We ran r2SCAN+rVV10 on MgCdSe2 (space group Pmn21) and found that its bulk elastic modulus is 52 GPa.
When Ge2Te3 (space group C2/m) is calculated with G0W0@r2SCAN (with r2SCAN's spin-orbit coupling added), the calculated direct QP gap (G₀W₀+SOC) is 1.58 eV and the calculated minimum direct gap minus fundamental gap from G0W0 with spin-orbit coupling is 0.19 eV.
When Y3Rh (space group Pnma) is calculated with DFT-r2SCAN, the E<sub>f</sub> is -0.52 eV/atom.
We ran DFT-r2SCAN on hexagonal KMo<sub>3</sub>S<sub>3</sub> (space group No. 176) and found that its net magnetization is 0.00 μB per atom.
We ran PBEsol+DMFT at 600 K on Sr3Mn2O7 (space group I4/mmm) and found that its relative DMFT spectral weight of the magnetic ions at the poorer gap edge (taken as 0 for no gap or a gap set by a wide band) is 59 % and its DMFT lasting moment m averaged over the Mn sites is 2.93 Bohr magnetons.
We ran DFT-r2SCAN on rhombohedral SrHfP<sub>2</sub> (space group No. 166) and found that its bulk elastic modulus is 83 GPa.
When orthorhombic Y<sub>3</sub>Rh<sub>2</sub>Si<sub>3</sub> (space group No. 63) is calculated with DFT-r2SCAN, the D<sub>calc</sub> is 6.05 g/cm3, the E<sub>compound</sub> − E<sub>competing</sub> phases is 2 meV/atom, the E<sub>coh</sub> is 5.71 eV/atom and the electronic density of states at the Fermi level N(E<sub>F</sub>) is 0.47 per eV per atom.
We ran DFT-r2SCAN on tetragonal FeBi<sub>2</sub> (space group No. 140) and found that its D<sub>calc</sub> is 10.98 g/cm3, its E<sub>compound</sub> − E<sub>competing</sub> phases is 360 meV/atom, its E<sub>coh</sub> is 2.72 eV/atom and its electronic density of states at the Fermi level N(E<sub>F</sub>) is 0.51 per eV per atom.
When monoclinic GaAl<sub>2</sub>As<sub>3</sub> (space group No. 9) is calculated with DFT-r2SCAN, the D<sub>calc</sub> is 4.22 g/cm3, the E<sub>compound</sub> − E<sub>competing</sub> phases is 3 meV/atom and the E<sub>coh</sub> is 3.67 eV/atom.
We ran r2SCAN+rVV10 on a (100)-oriented tetragonal NiGa<sub>2</sub> surface (space group No. 139) (no spin) and found that its surface formation energy is 1.54 J m-2.
When B2 ZrZn is calculated with the RPA on formation and cohesion (on r2SCAN's orbitals) (remark: from hcp Zr), the formation energy from exact exchange plus RPA correlation (EXX+RPA) is -0.31 eV/atom.
We ran r2SCAN with spin-orbit coupling, self-consistent on tetragonal LaFe<sub>9</sub>Si<sub>4</sub> (space group No. 140) and found that its magnetic anisotropy constant K (r²SCAN, self-consistent) is -1.03 MJ/m³ and its E<sub>MCA</sub> per magnetic atom (self-consistent r2SCAN+SOC) is -0.1353 meV.
We ran DFT-r2SCAN on tetragonal HfSbTe (space group No. 129) and found that its net magnetization is 0.00 μB per atom.
When the (1-11) surface of Li2SbS3 (space group P-1) is calculated with DFT-r2SCAN, the surface formation energy is 0.28 J m-2.
We ran r2SCAN+rVV10 on trigonal BaCa<sub>2</sub>As<sub>2</sub> (space group No. 164) and found that its bulk elastic modulus is 40 GPa.
When tetragonal AlTiTaO<sub>6</sub> (space group No. 102) is calculated with DFT-HSE06, the calculated direct band gap is 3.67 eV.
We ran DFT-HSE06 on scheelite-type ScVO<sub>4</sub> and found that its calculated band gap is 3.98 eV. Experimentally, ScVO4 (I41/amd) has an optical gap of 3.49 eV (77 K, lowest band of the luminescence excitation spectrum).
When tetragonal KMgBi (space group No. 129) is calculated with DD-r2SCANH with spin-orbit coupling, the calculated band gap is 0.79 eV. When KMgBi (P4/nmm) is measured, the band gap is 0.02 eV (single crystal, 5.2 K, scanning tunnelling spectroscopy).
We ran DFT-HSE06 on cubic In<sub>3</sub>AlSb<sub>4</sub> (space group No. 215) and found that its calculated direct band gap is 0.84 eV.
When hexagonal SrP (space group No. 189) is calculated with r2SCAN+rVV10, the mean atomic volume is 28.1 A^3/atom. In the lab, it shows a volume of 28.14 Å³/atom (diffraction).
When NaTlO (space group C2/m) is calculated with DFT-r2SCAN, the mean atomic volume is 18.9 A^3/atom.
We ran DFT-r2SCAN on Sc5AlSe4 (space group I4/m) and found that its E<sub>f</sub> is -1.50 eV/atom.
When monoclinic Ti<sub>2</sub>Si<sub>2</sub>O<sub>7</sub> (space group No. 12) is calculated with DFT-r2SCAN, the incompressibility is 175 GPa, the shear modulus is 75 GPa and the elastic modulus (E) is 197 GPa.
We ran DFT-r2SCAN on a (11-1)-oriented monoclinic Rb<sub>2</sub>PbS<sub>2</sub> surface (space group No. 14) and found that its surface formation energy is 0.16 J m-2.
When K2ZnTe2 (space group Ibam) is calculated with r2SCAN+rVV10, the D<sub>calc</sub> is 3.81 g/cm3, the E<sub>compound</sub> − E<sub>competing</sub> phases is -51 meV/atom and the E<sub>coh</sub> is 2.74 eV/atom.
When the (132) surface of Ti3GaO (space group Cmcm) is calculated with DFT-r2SCAN, the surface formation energy is 2.05 J m-2.
We ran G0W0 with the Bethe-Salpeter equation (from r2SCAN) on orthorhombic SrAl<sub>2</sub>SiO<sub>3</sub>N<sub>2</sub> (space group No. 19) and found that its calculated G0W0+BSE optical gap is 5.83 eV, its lowest direct excitonic transition energy from G₀W₀ and the Bethe–Salpeter equation is 5.83 eV and its calculated binding energy of the exciton associated with the optical gap is 0.48 eV.
We ran r2SCAN+rVV10 on triclinic Te<sub>2</sub>O<sub>3</sub>F<sub>2</sub> (space group No. 2) and found that its net magnetization is 0.00 μB per atom.
We ran G0W0@r2SCAN on chalcopyrite CdGeP<sub>2</sub> and found that its smallest direct energy gap from single-shot GW with r²SCAN orbitals and eigenvalues is 1.65 eV and its energy of the minimum direct gap above E<sub>g</sub> in r²SCAN-based G₀W₀ is 0.00 eV. In the lab, CdGeP2 (I-42d) shows a band gap of 1.8 eV (chalcopyrite, 298 K).
We ran HSE06 fit to orders, Monte Carlo on orthorhombic CoPt<sub>3</sub>O<sub>6</sub> (space group No. 65) (transition: Néel) and found that its T_N from exchange constants fitted to HSE06 energies of spin configurations is 6 K.
We ran DFT-r2SCAN on orthorhombic MgRh<sub>2</sub>P (space group No. 62) and found that its ΔE for loss of Mg(s) is 0.61 eV per Mg atom and its mass of magnesium liberated in step 1 relative to initial sample mass is 9.3 %.
We ran DFT-r2SCAN on ZnAlPS (space group R3m) and found that its net magnetization is 0.00 μB per atom.